PBEsol predicts that tetragonal AgAlSn in I4mm, No. 107 (in the unit cell of AgInSn) (remark: doubtful) has a density of states within about 0.2 eV of the Fermi level of 0.449 states/eV per atom and a mean Fermi velocity of 10.33 10⁵ m/s.

PBEsol gives Bi in Pm-3m (at 10 GPa) (remark: doubtful) a density of states within about 0.2 eV of the Fermi level of 0.476 states/eV per atom.

r2SCAN predicts that a 2D sheet of SSe3SnTi (uniaxial strain of +2% parallel to the shortest primitive vector) has a density of states within about 0.2 eV of the Fermi level of 0.182 states/eV per atom, an energy relative to the unstrained cell of 2.277 meV/atom and a uniaxial stress, positive in tension of 1.032 N/m.

r2SCAN gives PdCoPt3Ni3 in P-4m2 a density of states within about 0.2 eV of the Fermi level of 0.886 states/eV per atom, a spin polarisation near the Fermi level of -64.86 % and a largest spin moment on one atom of 2.189 μB.

PBE predicts that hexagonal BrNTi2 in P-6m2, No. 187 has a density of states within about 0.2 eV of the Fermi level of 0.637 states/eV per atom and a mean Fermi velocity of 2.524 10⁵ m/s.

LAK predicts that rutile IrO2 has a density of states within about 0.2 eV of the Fermi level of 0.485 states/eV per atom.

PBEsol gives FeB in Cmcm a density of states within about 0.2 eV of the Fermi level of 0.797 states/eV per atom, a mean Fermi velocity of 2.541 10⁵ m/s, a spin polarisation near the Fermi level of -54.49 % and a largest spin moment on one atom of 1.204 μB. When FeB (Pnma) is measured, the ordered moment is 1.1 μB (for Fe, 4 K, magnetisation).

r2SCAN gives a sheet of LuNbSe6 a density of states within about 0.2 eV of the Fermi level of 0.229 states/eV per atom.